DFT results

| Crystal | Symmetry | Case | observed | Method | Remark | Result |
|---|---|---|---|---|---|---|
| Hf6MoCu | Pmmm | on the lattice of Ti6MoCu | - | DFT (PBEsol) | - | incompressibility 255 GPa |
| KNaSrCaCl6 | R3 | on the lattice of KNaSrCaBr6 | - | hybrid DFT (HSE06) | - | calculated direct band gap 6.204 eV |
| FeLaO6SnSr | Pc, no. 7 | - | - | DFT (PBEsol) | not the ground state | Voigt–Reuss–Hill shear modulus 71.28 GPa; Young's modulus E in the Hill approximation 186.3 GPa; largest on-site spin moment 3.879 μ_B; polycrystalline Poisson's ratio ν (Hill average) 0.307; polycrystalline longitudinal elastic wave velocity vl 6.269 km/s; S-wave velocity of the polycrystalline material 3.309 km/s |
| Cu6Si | R-3m | - | - | r2SCAN+rVV10 | - | electronic density of states near the Fermi level (within about 0.2 eV) 0.272 states/eV per atom |
| AlIn5Sb6 | Pm, no. 6 | - | - | hybrid DFT (HSE06) | - | average distance from the Sb site to its 4 nearest neighbors 2.806 Å |
| AsSbSeTe2 | - | isolated sheet | - | DFT (PBEsol) | - | calculated direct band gap 0.656 eV |
| NiV7 | I4/mmm, no. 139 | - | - | WC | - | optical reflectivity at a wavelength of 589 nm 62.48 %; index of refraction at 589 nm 2.639; imaginary part of the refractive index at 589 nm 3.859; index of refraction at 193 nm 0.790; imaginary part of the refractive index at 193 nm 2.122 |
| monoclinic WO3 | P21/c | - | electron mass 0.9 m_e (298 K, approximate value) | DFT (r2SCAN) | - | electron effective mass 0.45 mₑ |
| LuVO3 | Pnma | at 5 GPa | LuVO3 (Pnma) at ambient pressure: ordered moment 1.2 μB (single crystal, for V, single-crystal neutron diffraction and spherical neutron polarimetry) | hybrid DFT (HSE06) | - | largest on-site spin moment 1.849 μ_B |
| LaNiSb | P63/mmc, no. 194 | +3.6% biaxial strain in the (10-10) plane, other dimensions held | - | DFT (r2SCAN) | - | average nearest-neighbour interatomic distance 2.820 Å; minimum first-shell distance around Sb 2.583 Å; longest Sb–X distance (X = first-shell neighbor) 2.588 Å |
| Al2SSe2 | I41md | -2.4% uniaxial strain along [110] | - | MGGAC | - | electron effective mass 0.44 mₑ |
| Cr2MnSe6Si | R3, no. 146 | +2% biaxial strain in the (0001) plane | - | hybrid DFT (HSE06) | - | largest on-site spin moment 4.557 μ_B; ΔE vs. the undeformed cell 7.195 meV/atom; mean biaxial stress (tension positive) 2.769 GPa |
| chalcopyrite magnesium germanium arsenide | - | +2.4% biaxial strain in the (100) plane | - | GLLB-SC | - | mh* (harmonic average over directions) 0.208 mₑ |
| ScTiPd6 | P4/mmm | -1% biaxial strain in the (001) plane | - | OFR2 | - | ΔE vs. the undeformed cell 1.962 meV/atom; mean biaxial stress (tension positive) -2.289 GPa |
| BaCu2S4Ti | I222, no. 23 | at 3 GPa | - | evGW@r2SCAN | - | calculated direct band gap 1.943 eV |
| chromium pentafluoride (CrF5) | C2/m, no. 12 | - | - | r2SCAN+D3(BJ) | - | magnetic moment 0.17 μ_B/atom |